Task: estimate the r²SCAN result for Hf5Ge3B (P63/mcm).
Answer: volume per atom 17.2 Å³ per atom

Q: What does r²SCAN give for orthorhombic Ni₃CuAl₂ (Cmmm)?
A: The volume per atom is 11.5 Å³ per atom.

Q: What does r²SCAN give for tetragonal Tb₂Ti₃Si₄ (P4₁2₁2)?
A: The volume per atom is 18.0 Å³ per atom.
As measured, it has a volume of 17.55 Å³/atom (diffraction).

Task: estimate the r²SCAN result for trigonal K₃CaHg₂F₉ (P3̄m1).
Answer: volume per atom 18.1 Å³ per atom

Task: estimate the r²SCAN result for orthorhombic SrAuZn₂Sn (Imm2).
Answer: volume per atom 22.4 Å³ per atom

Q: What does r2SCAN+rVV10 give for monoclinic Ca₂InBi₃ (C2/c)?
A: The volume per atom is 30.0 Å³ per atom.

Task: estimate the r2SCAN+rVV10 result for rhombohedral EuPb₂P₂ (R3̄m).
Answer: volume per atom 27.5 Å³ per atom

Q: What does r²SCAN give for Ba4Au2Zn (Cm)?
A: The volume per atom is 39.2 Å³ per atom.

Q: What does r2SCAN+rVV10 give for triclinic C₁₈H₁₄N₂O₃ (P1̄)?
A: The volume per atom is 9.1 Å³ per atom.

Task: estimate the r²SCAN result for Mg5Au4Ge (P4/mmm).
Answer: volume per atom 17.8 Å³ per atom

Q: What does r²SCAN give for rhombohedral Ni₂AgSi₄ (R3̄m)?
A: The volume per atom is 14.2 Å³ per atom.

Task: estimate the r²SCAN result for trigonal CuRu₂O₆ (P321).
Answer: volume per atom 10.0 Å³ per atom

Task: estimate the r²SCAN result for trigonal CoRhSb₂ (P3̄m1).
Answer: volume per atom 17.9 Å³ per atom

Q: What does r²SCAN give for trigonal V₄Mo₂Ru₃ (P3̄m1)?
A: The volume per atom is 13.8 Å³ per atom.

Task: estimate the r²SCAN result for Fr2PdC2 (P-3m1).
Answer: volume per atom 30.8 Å³ per atom

Q: What does r2SCAN+rVV10 give for NaLi5At6 (C2/m)?
A: The volume per atom is 30.4 Å³ per atom.

Task: estimate the r2SCAN+U result for monoclinic Na₃Cd₂UO₆ (C2/m).
Answer: volume per atom 13.3 Å³ per atom

Q: What does r²SCAN give for TiCo2Al5 (I4/mmm)?
A: The volume per atom is 13.5 Å³ per atom.

Task: estimate the r²SCAN result for rhombohedral Mg₂AlPaS₆ (R3).
Answer: volume per atom 20.9 Å³ per atom

Q: What does r2SCAN+U give for tetragonal LiCrF₄ (I4₁md)?
A: The volume per atom is 10.4 Å³ per atom.

Q: What does r²SCAN give for tetragonal La₈Si₅As (I4̄)?
A: The volume per atom is 29.0 Å³ per atom.

Task: estimate the r²SCAN result for Tb3Au5Zn (Cmcm).
Answer: volume per atom 20.6 Å³ per atom

Q: What does r²SCAN give for orthorhombic SrFe₂Sn₂ (Pmmn)?
A: The volume per atom is 23.1 Å³ per atom.

Task: estimate the r2SCAN+U result for orthorhombic Ba₄Cu₂Sc₂O₉ (Fmmm).
Answer: volume per atom 16.1 Å³ per atom

Task: estimate the r2SCAN+rVV10 result for monoclinic ordered RbBr₀.₄Cl₀.₆ (C2/m).
Answer: volume per atom 37.6 Å³ per atom

Q: What does r2SCAN+rVV10 give for orthorhombic ordered BaTe₀.₂₅S₀.₇₅ (Cmmm)?
A: The volume per atom is 35.2 Å³ per atom.

Task: estimate the r²SCAN result for monoclinic LiSbS (P2₁/m).
Answer: volume per atom 23.4 Å³ per atom

Q: What does r2SCAN+U give for trigonal Ac₃Al₂MoO₉ (P3̄m1)?
A: The volume per atom is 12.3 Å³ per atom.

Q: What does r2SCAN+U give for CePuCl6 (P-6)?
A: The volume per atom is 26.0 Å³ per atom.

Q: What does r²SCAN give for triclinic Fe₄Ni₇Zn (P1̄)?
A: The volume per atom is 11.2 Å³ per atom.

Task: estimate the r2SCAN+rVV10 result for K3NaIn2Br6 (C2/m).
Answer: volume per atom 33.7 Å³ per atom

Task: estimate the r²SCAN result for orthorhombic NpGa₄ (Imma).
Answer: volume per atom 18.9 Å³ per atom